First-principles data

With r2SCAN meta-GGA, we obtain for BiPaO4 [P4/mmm] an atomic volume of 13.7 Å³ per atom.
Calculations on NaIO2F2 [P2/c] with r2SCAN+rVV10 yield an atomic volume of 15.7 Å³ per atom. As measured, NaIO2F2 (Cmcm) has a volume of 15.43 Å³/atom (293 K, diffraction).
Calculations on Li2InSbS4 [P2/c] with r2SCAN meta-GGA yield an atomic volume of 19.6 Å³ per atom.
With r2SCAN+rVV10, we obtain for Zn3P2F2 [P2] an atomic volume of 16.0 Å³ per atom.
Calculations on K5CdP [P-6m2] with r2SCAN meta-GGA yield an atomic volume of 52.8 Å³ per atom.
With r2SCAN+rVV10, we obtain for TaWO5(ClO2) [P-1] an atomic volume of 13.9 Å³ per atom.
With r2SCAN meta-GGA, we obtain for K4SiO4 [P21/c] an atomic volume of 17.5 Å³ per atom. Experimentally, it has a volume of 17.59 Å³/atom (diffraction).
Calculations on PtThO [P4/nmm] with HSE06 hybrid DFT yield an atomic volume of 18.1 Å³ per atom.
Calculations on Ba2Pt2S [R-3m] with HSE06 hybrid DFT yield an atomic volume of 28.5 Å³ per atom.
Calculations on RbAu [Cmcm] with r2SCAN+rVV10 yield an atomic volume of 34.6 Å³ per atom. When RbAu (Pm-3m) is measured, the volume is 34.41 Å³/atom (293 K, diffraction).
Calculations on ThSe [Cmcm] with r2SCAN meta-GGA yield an atomic volume of 25.3 Å³ per atom. When ThSe (Fm-3m) is measured, the volume is 25.35 Å³/atom (diffraction).
With r2SCAN meta-GGA, we obtain for HfTaMo [I4mm] an atomic volume of 18.4 Å³ per atom.
Calculations on InAsO4 [Cmcm] (spin polarization neglected) with r2SCAN meta-GGA yield an atomic volume of 13.1 Å³ per atom.
Calculations on Bi2ClF5 [Cm] with optB86b-vdW yield an atomic volume of 16.5 Å³ per atom.
With r2SCAN meta-GGA, we obtain for SrInON [R3m] an atomic volume of 14.8 Å³ per atom.
With r2SCAN meta-GGA, we obtain for Ba2Rh3PdH [R3m] an atomic volume of 18.4 Å³ per atom.
With r2SCAN meta-GGA, we obtain for Al4As2O9 [P-3c1] an atomic volume of 11.6 Å³ per atom.
Calculations on TlTe2 [P-3m1] with r2SCAN+rVV10 yield an atomic volume of 31.2 Å³ per atom.
Calculations on LiSrIn [Pnma] with GGA-PBE yield an atomic volume of 28.4 Å³ per atom.
Calculations on MgTiN2 [P-6m2] with r2SCAN+rVV10 yield an atomic volume of 11.2 Å³ per atom.
Calculations on Ge2Sb2Te5 [R-3m] with r2SCAN+D4 yield an atomic volume of 30.3 Å³ per atom.
With r2SCAN meta-GGA, we obtain for KSrF3 [R3c] an atomic volume of 19.4 Å³ per atom.
With r2SCAN meta-GGA, we obtain for SrCaTe2O6 [P-1] an atomic volume of 16.3 Å³ per atom.
With GGA-PBE, we obtain for Hf2PdCu [Fm-3m] an atomic volume of 17.8 Å³ per atom.
Calculations on Rb4Hg3Sn3F18 [C2/m] with r2SCAN+rVV10 yield an atomic volume of 16.9 Å³ per atom.
Calculations on K2PtSb2 [Cmcm] with r2SCAN+rVV10 yield an atomic volume of 34.1 Å³ per atom.
With r2SCAN+rVV10, we obtain for MgAlSbTe [Pmn21] an atomic volume of 31.2 Å³ per atom.
Calculations on Li6V9O8(PO4)4 [P-3m1] with r2SCAN+U yield an atomic volume of 9.6 Å³ per atom.
Calculations on NaAgMgTe2 [P3m1] with r2SCAN+rVV10 yield an atomic volume of 27.8 Å³ per atom.
With r2SCAN+rVV10, we obtain for Na2Ba2Po2O [I4/mmm] an atomic volume of 31.1 Å³ per atom.
Calculations on CsMoN2 [Fd-3m] with r2SCAN meta-GGA yield an atomic volume of 20.5 Å³ per atom.
With r2SCAN+rVV10, we obtain for MgZnGe [P4/nmm] an atomic volume of 17.8 Å³ per atom.